Formula; Space group; System; Functional; Remark; Result; lab value
rock-salt potassium iodide; -; external pressure of 2 GPa; GW (G0W0 from PBE); -; calculated smallest direct gap 6.295 eV; KI (Fm-3m) at ambient pressure: band gap = 6.3 eV (direct)
BeWO4; F-43m; -; LDA; -; atomic volume 19 Å³/atom; -
GaAl2P2Sb; Cm, #8; lattice fixed to that of GaAl2P2As; PBEsol; -; calculated band gap 0.5 eV; -
LiI (lithium iodide); Fm-3m, #225; -; LDA; without LO-TO splitting; highest-frequency Γ mode without LO–TO splitting 171 1/cm; LiI (Fm-3m): highest zone-centre phonon = 144 cm⁻¹ (film, far-infrared transmission)
ZnSe (zinc monoselenide); -; -; mBJ; -; calculated band gap 2.9 eV; band gap = 2.82 eV (zincblende, direct)
LaAgSb2; P4/nmm, #129; -; PET-OMAD-S (machine-learned potential); without LO-TO splitting; highest-frequency Γ mode without LO–TO splitting 151 1/cm; highest zone-centre phonon = 151 cm⁻¹ (single crystal, 295 K, Raman)
NaAg2; Fd-3m, #227; biaxial ε_∥ = +0.5%, (001) plane; PBEsol; -; intrinsic resistivity at 300 K 5 μΩ cm; -
GaP (gallium monophosphide); -; biaxial ε_∥ = -1.6%, (001) plane; r2SCAN; -; atomic volume 20 Å³/atom; unstrained GaP (F-43m): volume = 20.24 Å³/atom (diffraction)
clausthalite (lead monoselenide); -; ε = +4.5% along [001], all other strain components zero; PBEsol; doubtful: the gap is so narrow that the bands may be inverted; hole effective mass (harmonic mean over directions) 0.109 m₀; unstrained PbSe (Fm-3m): hole mass = 0.34 m_e (weighted average)
GaAl2BN4; I-42m, #121; -; PBE; -; electron effective mass 0.39 m₀; -
Li (elemental lithium); Fm-3m, #225; -; PET-OMAD-S (machine-learned potential); -; atomic volume 20 Å³/atom; volume = 21.35 Å³/atom (diffraction)
zinc-blende AlAs; F-43m; -3.6% uniaxial strain along [110]; AM05; -; electron effective mass 0.32 m₀; unstrained AlAs (zincblende, F-43m): electron mass = 0.35 m_e (X minimum)
AuAg2In; P3m1; -; SCAN; -; calculated band gap 0.0 eV; -
Nb2Zr2CN; P4mm, #99; -; PET-MAD-S 1.6 (machine-learned potential); -; "VRH shear modulus G 83.61 GPa; Young's modulus E in the Hill approximation 214.3 GPa; elastic stiffness constant C11 270.0 GPa; elastic stiffness constant C12 116.6 GPa; elastic stiffness constant C13 106.1 GPa; elastic stiffness constant C33 274.5 GPa"; -
rock-salt ScN; Fm-3m; -; PBEsol; without LO-TO splitting; highest-frequency Γ mode without LO–TO splitting 304 1/cm; ScN (Fm-3m): highest zone-centre phonon = 340.7 cm⁻¹ (film, spectroscopic ellipsometry)
Hf2Ge; I4/mcm, #140; biaxial ε_∥ = +1.5%, (001) plane; r2SCAN; -; "near-Fermi-level density of states (DOS, window half-width ≈ 0.2 eV) 0.358 states/eV per atom; mean in-plane stress σ_∥ (positive = tensile) 4.105 GPa"; -